DFT results

crystal & space group & method & average volume per atom [Å3/atom] & measured \\
\hline
InGaSeTe & P3m1 & r2SCAN+D3(BJ)-ATM & 30 & - \\
Y$_{2}$TiMnGa$_{2}$B & Cm & MACE-MPA-0 (machine-learned potential) & 19 & - \\
ordered PbSe$_{0.375}$S$_{0.625}$ & P2/m & LAK & 29 & - \\
β-MgAgSb & P4/nmm & r2SCAN & 22 & MgAgSb (I-4c2): volume 22.27 Å³/atom (diffraction) \\
LaScNi$_{2}$Ga$_{2}$ & P$\bar{3}$m1 & PBEsol & 18 & - \\
Sr3As2 & Immm & CHGNet 0.3.0 (machine-learned potential) & 40 & - \\
ordered Rb$_{0.5}$Na$_{2.5}$As & Immm & MACE-MPA-0 (machine-learned potential) & 32 & - \\
Ga$_{4}$AlAs$_{3}$Sb$_{2}$ & Cm & PBEsol & 25 & - \\
ScRuNiSi2 & I-4m2 & PBEsol & 14 & - \\
Ti$_{12}$Fe$_{3}$Co & C2/m & MACE-MPA-0 (machine-learned potential) & 15 & - \\
TiPdSi & P$\bar{6}$2m & PBEsol & 14 & - \\
SbAsN$_{2}$O$_{2}$ & P1 & MACE-MPA-0 (machine-learned potential) & 20 & - \\